Simulation summary

Sc2GeO5 in C2/c; r2SCAN+rVV10 with the gap of HSE06, with independent particles; film's extinction coefficient k at 193 nm: 0.11; film's refractive index n at 193 nm: 2.58
Cu2SrLi2P2 in R-3m; r2SCAN; shear modulus: 50 GPa; Young's modulus: 120 GPa
Cd8Dy3 in R-3m; r2SCAN+rVV10; width of the hyperbolic range of photon energy: 0.00 eV; chroma C*: 0.0; lightness L*: 77; redness a*: 0.00; yellowness b*: 0.0; least plasma energy over polarisations: 2.04 eV
Y3InSe6 in R3; r2SCAN; shear modulus: 21 GPa; Young's modulus: 58 GPa
monoclinic In2Ge2O7; TASK; computed excess of the least direct gap over the band gap in TASK: 0.00 eV
Pt5B2 in C2/c; r2SCAN; density: 17.61 g/cm³; energy above competing phases: 37 meV/atom; cohesive energy: 6.02 eV/atom; states at Fermi level: 0.37 per eV per atom
Ta2MnFe3 in P63/mmc, (21-30) surface; r2SCAN; surface energy: 2.9 J/m2
Ag2BeGeO4 in I-4; r2SCAN; lattice thermal conductivity along a at 300 K by the Boltzmann equation in r2SCAN: 1.94 W/(m K); lattice thermal conductivity along b at 300 K by the Boltzmann equation in r2SCAN: 1.94 W/(m K); lattice thermal conductivity along c at 300 K by the Boltzmann equation in r2SCAN: 1.25 W/(m K); free path beyond which half of the heat is carried at 300 K by the Boltzmann equation in r2SCAN: 3.8 nm; mean lattice thermal conductivity with one isotope of each element at 300 K by the Boltzmann equation in r2SCAN: 1.71 W/(m K); share of the heat-carrying phonons' scattering that is by four-phonon collisions at 300 K by the Boltzmann equation in r2SCAN: 32.6 %
Cd5OS4 in I-4m2; r2SCAN+rVV10; volume: 23 Å³/atom
NbSn2 in Fddd; r2SCAN; magnetic moment: 0.0 μB/atom
Mg2GeSe4 in Pnma; HSE06; computed band gap: 2.4 eV [experiment: band gap 2.02 eV (orthorhombic, single crystal)]
CuSr2TeO6 in I4/m; r2SCAN+U+rVV10 (remark: without scattering by spins); lattice thermal conductivity along a at 300 K by the Boltzmann equation in r2SCAN+U: 3.55 W/(m K); lattice thermal conductivity along b at 300 K by the Boltzmann equation in r2SCAN+U: 3.55 W/(m K); lattice thermal conductivity along c at 300 K by the Boltzmann equation in r2SCAN+U: 2.82 W/(m K); mean lattice thermal conductivity with one isotope of each element at 300 K by the Boltzmann equation in r2SCAN+U: 3.32 W/(m K); lattice thermal conductivity in its best direction at 300 K by the Boltzmann equation in r2SCAN+U: 3.55 W/(m K)
AuMg6 (100) surface in Cmcm; r2SCAN; work function: 3.5 eV
Rh3S8 in R-3; r2SCAN; density: 5.11 g/cm³; energy above competing phases: -27 meV/atom; cohesive energy: 4.12 eV/atom; states at Fermi level: 0.41 per eV per atom
InSiSe3 in R-3; r2SCAN+rVV10; magnetic moment: 0.0 μB/atom
Cu2BaO2 in I41/amd; r2SCAN; density: 5.98 g/cm³; energy above competing phases: -4 meV/atom; cohesive energy: 4.60 eV/atom
Cd2Ag3 in Fdd2; phonons alone in r2SCAN, at 300 K; mean free path of electrons at 300 K: 22.3 nm; phonon-limited resistivity at 300 K in r2SCAN, with any correction for spin-orbit coupling: 5.81 μΩ cm
SrUO8Se2 in P-1; HSE06+D3; volume: 16 Å³/atom [experiment: volume 16.19 Å³/atom (diffraction)]
SrBi2O7B2 in P63/m; r2SCAN+rVV10; bulk modulus: 82 GPa
CuGe2As3 (13-1) surface in Cc; r2SCAN; surface energy: 0.7 J/m2
IrMn2 in Cmmm; Meep, on r2SCAN; wire-grid extinction ratio at 365 nm: 35.0 dB; wire-grid transmittance at 365 nm: 68 %
β-TeO3; r2SCAN+rVV10; formation energy: -1.0 eV/atom [experiment: formation enthalpy -348 kJ/mol (298 K)]
BeCu2GeTe4 in I-42m, temperature: 300; HSE06 (remark: k-mesh untested); lattice thermal conductivity in its best direction at 300 K by the Boltzmann equation in HSE06: 13.22 W/(m K); mean lattice thermal conductivity with one isotope of each element at 300 K by the Boltzmann equation in HSE06: 12.36 W/(m K); lattice thermal conductivity along a at 300 K by the Boltzmann equation in HSE06: 13.22 W/(m K); lattice thermal conductivity along b at 300 K by the Boltzmann equation in HSE06: 13.22 W/(m K); lattice thermal conductivity along c at 300 K by the Boltzmann equation in HSE06: 9.64 W/(m K)
In2ScSe4 in R-3m; vdW-DF-cx; density: 5.17 g/cm³; energy above competing phases: 104 meV/atom; states at Fermi level: 0.54 per eV per atom
CuNi6Zr2 (11-1) surface in C2/m, no spin; r2SCAN; surface energy: 2.3 J/m2
Sc4GeSe3 in I4/mmm; r2SCAN; width of the hyperbolic range of photon energy: 0.00 eV; chroma C*: 1; lightness L*: 65; redness a*: -1; yellowness b*: 0.0; least plasma energy over polarisations: 3.50 eV
CaPd2Au4 in I4/mmm; r2SCAN; bulk modulus: 125 GPa
brookite (TiO2); HSE06+D3; computed band gap: 3.9 eV [experiment: band gap 3.2 eV (brookite, direct)]
Al2Ca3As4 in C2/c; HSE06; computed least direct gap: 1.73 eV
chalcopyrite CuGaSe2 in I-42d; r2SCAN; lattice thermal conductivity along a at 300 K by the Boltzmann equation in r2SCAN: 8.09 W/(m K); lattice thermal conductivity along b at 300 K by the Boltzmann equation in r2SCAN: 8.09 W/(m K); lattice thermal conductivity along c at 300 K by the Boltzmann equation in r2SCAN: 8.73 W/(m K); free path beyond which half of the heat is carried at 300 K by the Boltzmann equation in r2SCAN: 296.5 nm; mean lattice thermal conductivity with one isotope of each element at 300 K by the Boltzmann equation in r2SCAN: 8.37 W/(m K); share of the heat-carrying phonons' scattering that is by four-phonon collisions at 300 K by the Boltzmann equation in r2SCAN: 15.4 %
SiSe in Pmna; HSE06 with spin-orbit coupling where it matters, at 300 K; density-of-states mass of the electrons in HSE06: 0.84 mₑ
WSeS in Pnma, temperature: 300; r2SCAN+rVV10; lattice thermal conductivity along c at 300 K by the Boltzmann equation in r2SCAN: 62.09 W/(m K)